1. η′-Cu6Sn5: revPBE a-axis length 11.210 angstrom, b-axis lattice constant 7.450 angstrom, lattice parameter c 10.032 angstrom, unit-cell angle β 98.72 degrees [lab value: a = 11.022, b = 7.282, c = 9.827 Å (on the paper's own axes)]